Simulation summary

rhombohedral MgSi$_{2}$ in R$\bar{3}$m by r²SCAN → a-axis lattice constant 3.731 angstrom, lattice parameter c 14.24 angstrom, D$_{calc}$ 2.335 g/cc, mean nearest-neighbour (NN) spacing 2.536 angstrom
hexagonal O$_{2}$RbSc in P6$_{3}$/mmc, -2% [1$\bar{1}$00] uniaxial strain by r²SCAN → a-axis lattice constant 3.206 angstrom, lattice parameter c 12.82 angstrom, D$_{calc}$ 4.666 g/cc, mean nearest-neighbour (NN) spacing 2.305 angstrom, shortest center-to-vertex distance in the O coordination polyhedron 2.134 angstrom, distance from O to its farthest first-shell neighbor 2.164 angstrom; vs lab value: unstrained O2RbSc (β, P63/mmc): a = 3.25, c = 12.79 Å (X-ray diffraction)
B2 MgLa in Pm-3m by GGA-PBEsol → a-axis lattice constant 3.905 angstrom, D$_{calc}$ 4.550 g/cc, mean nearest-neighbour (NN) spacing 3.382 angstrom; vs lab value: a = 3.965 Å (CsCl type, 298 K)
ScAgS2 in C2 by r²SCAN → a-axis lattice constant 6.462 angstrom, b-axis length 3.795 angstrom, lattice parameter c 6.532 angstrom, D$_{calc}$ 4.542 g/cc, mean nearest-neighbour (NN) spacing 2.588 angstrom, lattice parameter β (conventional cell) 97.99 degrees
rhombohedral ordered In$_{0.4}$Ga$_{0.4}$Al$_{0.2}$Sb in R3m by r²SCAN → a-axis lattice constant 4.463 angstrom, lattice parameter c 54.77 angstrom, D$_{calc}$ 5.299 g/cc, mean nearest-neighbour (NN) spacing 2.695 angstrom
monoclinic ordered In$_{0.5}$Ga$_{0.25}$Al$_{0.25}$Sb in Pm by r²SCAN → a-axis lattice constant 7.780 angstrom, b-axis length 4.493 angstrom, lattice parameter c 7.796 angstrom, D$_{calc}$ 5.255 g/cc, mean nearest-neighbour (NN) spacing 2.707 angstrom, lattice parameter β (conventional cell) 109.4 degrees
orthorhombic Sb$_{2}$Zn in Pna2$_{1}$ by HSE → a-axis lattice constant 10.64 angstrom, b-axis length 5.959 angstrom, lattice parameter c 5.964 angstrom, D$_{calc}$ 5.427 g/cc, mean nearest-neighbour (NN) spacing 2.657 angstrom, Zn–neighbour distance averaged over the 4 closest atoms 2.672 angstrom
rhombohedral ordered Mg$_{0.25}$Cd$_{0.25}$Zn$_{0.5}$O in R3m by r²SCAN → a-axis lattice constant 3.287 angstrom, lattice parameter c 32.88 angstrom, D$_{calc}$ 5.368 g/cc, mean nearest-neighbour (NN) spacing 1.985 angstrom
cubic aluminum niobate in F$\bar{4}$3m, at 4 GPa by r²SCAN → a-axis lattice constant 8.171 angstrom, D$_{calc}$ 2.239 g/cc, mean nearest-neighbour (NN) spacing 1.736 angstrom, shortest center-to-vertex distance in the Al coordination polyhedron 1.719 angstrom, distance from Al to its farthest first-shell neighbor 1.719 angstrom, (V − V$_{0}$)/V$_{0}$ -3.667 %
tetragonal AlMg$_{2}$NaS$_{4}$ in I$\bar{4}$2m by r²SCAN → a-axis lattice constant 5.980 angstrom, lattice parameter c 10.15 angstrom, D$_{calc}$ 2.076 g/cc, mean nearest-neighbour (NN) spacing 2.364 angstrom, shortest center-to-vertex distance in the Mg coordination polyhedron 2.467 angstrom, distance from Mg to its farthest first-shell neighbor 2.467 angstrom
BaAu2SiSe4 in I222 by HSE → a-axis lattice constant 6.602 angstrom, b-axis length 8.193 angstrom, lattice parameter c 8.330 angstrom, D$_{calc}$ 6.451 g/cc, mean nearest-neighbour (NN) spacing 2.470 angstrom, Au–neighbour distance averaged over the 2 closest atoms 2.450 angstrom
tetragonal Mg$_{2}$ScSn in P4/mmm, (001) in-plane biaxial strain of +2.4% by r²SCAN → a-axis lattice constant 4.461 angstrom, lattice parameter c 4.512 angstrom, D$_{calc}$ 3.926 g/cc, mean nearest-neighbour (NN) spacing 3.154 angstrom, shortest center-to-vertex distance in the Sc coordination polyhedron 3.154 angstrom, distance from Sc to its farthest first-shell neighbor 3.172 angstrom
orthorhombic tin selenide in Pnma, -1.6% [100] uniaxial strain by r²SCAN+rVV10 → a-axis lattice constant 11.39 angstrom, b-axis length 4.122 angstrom, lattice parameter c 4.615 angstrom, D$_{calc}$ 6.059 g/cc, mean nearest-neighbour (NN) spacing 2.752 angstrom, shortest center-to-vertex distance in the Se coordination polyhedron 2.752 angstrom; vs lab value: SnSe (orthorhombic Pnma layered): a = 11.501, b = 4.153, c = 4.445 Å (295 K, earlier experimental crystal structure, on the paper's own axes); unstrained SnSe (orthorhombic distorted rock salt, Pnma): density = 6.18 g/cm³ (300 K)
tetragonal AuCMnSc$_{2}$ in P4/mmm, at 6 GPa by r²SCAN (remark: not the ground state) → a-axis lattice constant 4.465 angstrom, lattice parameter c 3.867 angstrom, D$_{calc}$ 7.620 g/cc, mean nearest-neighbour (NN) spacing 2.257 angstrom, shortest center-to-vertex distance in the C coordination polyhedron 1.934 angstrom, distance from C to its farthest first-shell neighbor 1.934 angstrom
orthorhombic CuNbNi$_{6}$ in Cmmm, (001) in-plane biaxial strain of -1% by r²SCAN → a-axis lattice constant 5.048 angstrom, b-axis length 6.933 angstrom, lattice parameter c 5.152 angstrom, D$_{calc}$ 9.369 g/cc, mean nearest-neighbour (NN) spacing 2.489 angstrom, shortest center-to-vertex distance in the Nb coordination polyhedron 2.524 angstrom
orthorhombic Cu$_{2}$SrTe$_{2}$ in Fmmm by HSE → a-axis lattice constant 4.176 angstrom, lattice parameter c 14.19 angstrom, D$_{calc}$ 6.309 g/cc, mean nearest-neighbour (NN) spacing 2.841 angstrom, Cu–neighbour distance averaged over the 8 closest atoms 2.815 angstrom
trigonal SnTe$_{4}$Ti in P3m1, (0001) in-plane biaxial strain of +0.75% by r²SCAN+rVV10 → a-axis lattice constant 4.002 angstrom, lattice parameter c 13.24 angstrom, D$_{calc}$ 6.120 g/cc, mean nearest-neighbour (NN) spacing 2.864 angstrom, shortest center-to-vertex distance in the Te coordination polyhedron 2.807 angstrom, distance from Te to its farthest first-shell neighbor 2.923 angstrom
Pb4GeSn3 in Cmm2, +1.2% uniaxial strain along [001] by r²SCAN → a-axis lattice constant 9.274 angstrom, b-axis length 9.385 angstrom, lattice parameter c 6.801 angstrom, D$_{calc}$ 7.055 g/cc, mean nearest-neighbour (NN) spacing 2.808 angstrom, shortest center-to-vertex distance in the Pb coordination polyhedron 2.793 angstrom
hexagonal zirconium disulfide in P6$_{3}$mc by HSE06+D3 → a-axis lattice constant 3.663 angstrom, lattice parameter c 12.13 angstrom, D$_{calc}$ 3.661 g/cc, mean nearest-neighbour (NN) spacing 2.556 angstrom, shortest center-to-vertex distance in the Zr coordination polyhedron 2.556 angstrom, distance from Zr to its farthest first-shell neighbor 2.556 angstrom; vs lab value: ZrS2 (hexagonal, P-3m1): density = 3.82 g/cm³ (theoretical density)
orthorhombic B$_{4}$P$_{3}$Sb in Amm2, +1.5% [100] uniaxial strain by r²SCAN → a-axis lattice constant 3.381 angstrom, b-axis length 6.680 angstrom, lattice parameter c 9.441 angstrom, D$_{calc}$ 4.018 g/cc, mean nearest-neighbour (NN) spacing 1.995 angstrom, shortest center-to-vertex distance in the B coordination polyhedron 1.928 angstrom
triclinic ordered ZnGe$_{0.5}$Si$_{0.5}$Sb$_{1.5}$As$_{0.5}$ in P1 by HSE → a-axis lattice constant 5.987 angstrom, b-axis length 6.014 angstrom, lattice parameter c 7.237 angstrom, D$_{calc}$ 5.253 g/cc, mean nearest-neighbour (NN) spacing 2.498 angstrom
tetragonal Cd$_{2}$RhZn$_{3}$ in P4/mmm by r²SCAN → a-axis lattice constant 3.187 angstrom, lattice parameter c 9.560 angstrom, D$_{calc}$ 8.958 g/cc, mean nearest-neighbour (NN) spacing 2.716 angstrom, Cd–neighbour distance averaged over the 14 closest atoms 3.006 angstrom
rhombohedral Ag$_{2}$Cl$_{6}$KY in R$\bar{3}$ by r²SCAN → a-axis lattice constant 6.824 angstrom, lattice parameter c 22.30 angstrom, D$_{calc}$ 3.083 g/cc, mean nearest-neighbour (NN) spacing 2.716 angstrom
tetragonal perovskite potassium niobate, -1.5% [001] uniaxial strain by HSE → a-axis lattice constant 3.964 angstrom, lattice parameter c 4.083 angstrom, D$_{calc}$ 4.659 g/cc, mean nearest-neighbour (NN) spacing 2.081 angstrom, distance from O to its farthest first-shell neighbor 1.990 angstrom; vs lab value: unstrained KNbO3 (perovskite type): density = 4.62 g/cm³ (X-ray cell volume); unstrained KNbO3 (tetragonal, P4mm): a = 3.997, c = 4.063 Å
YCu2Al3 in P6/mmm by r²SCAN → a-axis lattice constant 5.311 angstrom, lattice parameter c 4.033 angstrom, D$_{calc}$ 5.004 g/cc, mean nearest-neighbour (NN) spacing 2.622 angstrom
monoclinic Cd$_{2}$Rb$_{2}$SSe$_{2}$ in C2/m by r²SCAN → a-axis lattice constant 14.38 angstrom, b-axis length 4.375 angstrom, lattice parameter c 8.370 angstrom, D$_{calc}$ 4.401 g/cc, mean nearest-neighbour (NN) spacing 2.761 angstrom, lattice parameter β (conventional cell) 122.9 degrees
tetragonal silver indium sulfide by r²SCAN → a-axis lattice constant 5.891 angstrom, lattice parameter c 11.33 angstrom, D$_{calc}$ 4.845 g/cc, mean nearest-neighbour (NN) spacing 2.500 angstrom; vs lab value: a = 5.876, c = 11.198 Å (diffraction), density = 5 g/cm³ (chalcopyrite, X-ray)
rhombohedral Cl$_{6}$LuRb$_{3}$ in R$\bar{3}$ by r²SCAN → a-axis lattice constant 8.068 angstrom, lattice parameter c 18.39 angstrom, D$_{calc}$ 3.094 g/cc, mean nearest-neighbour (NN) spacing 2.794 angstrom, mean nearest-neighbour distance of Cl 2.591 angstrom
monoclinic AgBi$_{3}$Sn$_{2}$ in Cc by r²SCAN → a-axis lattice constant 8.120 angstrom, b-axis length 14.30 angstrom, lattice parameter c 8.188 angstrom, D$_{calc}$ 7.195 g/cc, mean nearest-neighbour (NN) spacing 2.834 angstrom, lattice parameter β (conventional cell) 109.3 degrees
tetragonal AgCrNi$_{2}$ in P4/mmm, at 5 GPa by r²SCAN → a-axis lattice constant 2.570 angstrom, lattice parameter c 7.256 angstrom, D$_{calc}$ 9.609 g/cc, mean nearest-neighbour (NN) spacing 2.467 angstrom, shortest center-to-vertex distance in the Ag coordination polyhedron 2.570 angstrom, distance from Ag to its farthest first-shell neighbor 2.709 angstrom
Co3Al2Ge2 in Immm, -1% biaxial strain in the (100) plane by r²SCAN → a-axis lattice constant 3.891 angstrom, b-axis length 3.953 angstrom, lattice parameter c 11.39 angstrom, D$_{calc}$ 7.128 g/cc, mean nearest-neighbour (NN) spacing 2.377 angstrom, shortest center-to-vertex distance in the Al coordination polyhedron 2.387 angstrom
cubic GaMn$_{2}$Ti in Fm$\bar{3}$m by r²SCAN (remark: doubtful) → a-axis lattice constant 6.108 angstrom, D$_{calc}$ 6.630 g/cc, mean nearest-neighbour (NN) spacing 2.645 angstrom, shortest center-to-vertex distance in the Ga coordination polyhedron 2.645 angstrom, distance from Ga to its farthest first-shell neighbor 2.645 angstrom